Within r²SCAN0, Ca16MnZr15O48 in P-1 is found to have a volume of 12.6 Å³/atom.

Sc17TiIr6O36 in P1 was studied in r²SCAN, where its volume equals 11.7 Å³/atom.

Within r²SCAN+rVV10, CuCd2GaSe4 in I-4 is found to have a volume of 24.7 Å³/atom.

Within r²SCAN, Tm2Hg in Pnma is found to have a volume of 25.9 Å³/atom.

RbBi4Cu3W8O32 in P-1 was studied in r²SCAN, where its volume equals 13.7 Å³/atom.

Within r²SCAN+rVV10, TiCu3Zn in Cmcm is found to have a volume of 12.6 Å³/atom.

Within r²SCAN, Zr3Tc2Tl in P-3m1 is found to have a volume of 19.2 Å³/atom.

WB4 in P63/mmc was studied in r²SCAN, where its volume equals 9.2 Å³/atom.

Mn5Ge3 in P63/mcm was studied in r²SCAN, where its volume equals 14.0 Å³/atom.

Within r²SCAN, Sc2SeS2 in Immm is found to have a volume of 22.8 Å³/atom.

Experimentally, Bi2Se3 (R-3m) has a volume of 28.38 Å³/atom (diffraction). Within r²SCAN+D4, paraguanajuatite (Bi2Se3) (spin-restricted) is found to have a volume of 29.4 Å³/atom.

Fe5Pd7 in C2/m was studied in r²SCAN, where its volume equals 14.0 Å³/atom.

ScFe4Si2 in Pnnm was studied in r²SCAN, where its volume equals 13.2 Å³/atom.

Experimentally, Li2PdF6 (P21/c) has a volume of 10.73 Å³/atom (diffraction). Within r²SCAN+rVV10, Li2PdF6 in P42/mnm is found to have a volume of 10.4 Å³/atom.

Measurements on RbMgCl3 (P63/mmc) find a volume of 25.54 Å³/atom (diffraction). Within r²SCAN+rVV10, 6H hexagonal perovskite RbMgCl3 is found to have a volume of 25.0 Å³/atom.

Li16Tl15Zn16PtS32 in P1 was studied in r²SCANh, where its volume equals 20.9 Å³/atom.